First-principles data

At the GGA-PBEsol level, BeZnS2 (space group P-4m2) (-2.4% uniaxial strain along [100]) shows a hole mass (harmonic mean over directions) of 0.434 m_e, an energy relative to the unstrained cell of 3.959 meV/atom and a uniaxial stress, positive in tension of -3.115 GPa.
At the PET-OMAD-S (machine-learned potential) level, Ni3PtAl4 (space group Im-3m) shows a volume of 12.5 Å³/atom.
At the GGA-PBEsol level, Y2AlN3 (space group P-3m1) shows a volume of 12.3 Å³/atom.
At the PET-OMat-S (machine-learned potential) level, VCoSi (space group F-43m) shows a volume of 13.3 Å³/atom. In the lab, VCoSi (Pnma) shows a volume of 12.23 Å³/atom (293 K, diffraction).
At the HSE06@PBE level, half-Heusler HfPtGe (+2.4% [001] uniaxial strain, lateral dimensions fixed) shows a calculated smallest direct gap of 1.675 eV.
At the WC level, NaNCO (space group R3m) (+2.4% biaxial strain parallel to (0001), zero out-of-plane strain) shows a calculated smallest direct gap of 4.668 eV.
According to MACE-MPA-0 (machine-learned potential), fcc platinum (uniaxial strain ∥ [110]: +3%) has a volume of 15.8 Å³/atom. As measured, unstrained Pt (Fm-3m) has a volume of 15.08 Å³/atom (diffraction).
At the GGA-PBEsol level, PtAl (space group Pnma) shows a bulk modulus of 162 GPa.
At the LDA level, MoRuNiAl (space group P4mm) (lattice fixed to that of TaRuNiAl) shows a density of states within about 0.2 eV of the Fermi level of 1.220 states/eV per atom and a mean Fermi velocity of 2.444 10⁵ m/s.
According to GGA-PBEsol, rutile tin dioxide (space group P42/mnm) (biaxially strained by -2% in the (001) plane) has a bulk modulus of 218 GPa. Experimentally, unstrained SnO2 (rutile, P42/mnm) has a bulk modulus of 218 GPa (K' fixed at 7).
At the GGA-PBE level, 2H-silicon carbide (at 4 GPa) shows a volume of 10.3 Å³/atom. Experiment gives SiC (P63mc) at ambient pressure a volume of 10.34 Å³/atom (diffraction).
According to GGA-PBEsol, Ta2VMoC2 (space group P3m1) (remark: without LO-TO splitting) has a top optical phonon of 689 cm-1.